Computed values

When tetragonal Nb₅In (P4/mmm, no. 123) (+3.6% isotropic strain within the (001) plane) is calculated with PET-OMat-S (machine-learned potential) (remark: without LO-TO splitting), the highest-frequency Γ mode without LO–TO splitting is 206 cm-1. We ran DFT (PBEsol) on rhombohedral NaOsF₆ (R3̄, no. 148) and found that its formation enthalpy is -2.06 eV atom⁻¹. When monoclinic Bi₂InTe₂Se₂Cl (Cm, no. 8) is calculated with MS-PBEl, the directionally averaged hole effective mass (harmonic mean) is 0.320 m_0. We ran DFT (PBEsol) on BaCa3O4 (P4/mmm) (remark: doubtful) and found that its average electron effective mass is 0.54 m_0. When monoclinic CaTl₂Br₄ (C2/m, no. 12) is calculated with DFT (PBEsol), the average electron effective mass is 0.51 m_0. When trigonal ordered Si₀.₅Ge₀.₅ (P3̄m1, no. 164) is calculated with HSE06 hybrid DFT, the theoretical VBM–CBM gap is 0.77 eV. In the lab, Si0.5Ge0.5 (alloy, amorphous) shows an optical gap of 1.45 eV (film, hydrogenated a-Si,Ge:H, about 50 at.% Ge, glow discharge, Tauc plot). When orthorhombic TiIr (Cmmm, no. 65) (-0.75% isotropic strain within the (001) plane) is calculated with DFT (PBEsol), the atomic volume is 14.4 Å3/atom. In the lab, unstrained TiIr (P4/mmm) shows a volume of 14.74 Å³/atom (diffraction). We ran r2SCAN meta-GGA on cubic IrCoAl₂ (Fm3̄m, no. 225) and found that its near-Fermi-level density of states (DOS, window half-width ≈ 0.2 eV) is 0.408 states/eV per atom, its mean magnitude of the group velocity on the Fermi surface is 3.362 10⁵ m/s, its isotropically averaged Drude plasma energy is 4.126 eV and its mean ρ0 × λ over crystal directions is 19.14 10⁻¹⁶ Ω m².